Within DFT (PBE), WVO$_{4}$ (Cmmm, orthorhombic) (in the ferromagnetic phase) is found to have a V/N of 10.8 Å^3/atom.
Within DFT (PBE), Lu$_{4}$Mn$_{5}$Fe$_{3}$ (P6$_{3}$/mmc, hexagonal) is found to have a V/N of 15.2 Å^3/atom.
L12 Ni$_{3}$Mn (Pm-3m, cubic) (+1% biaxial strain parallel to (111)) was studied in MEAM (force field), where its V/N equals 11.4 Å^3/atom. Measurements on unstrained Ni3Mn (Pm-3m) find a volume of 11.60 Å³/atom (diffraction).
Cs$_{2}$Pt$_{3}$S$_{2}$Se$_{2}$ (Fmm2, orthorhombic) (-1% biaxial strain parallel to (001)) was studied in PET-OMAD-S+D3(BJ) (machine-learned potential), where its V/N equals 24.8 Å^3/atom.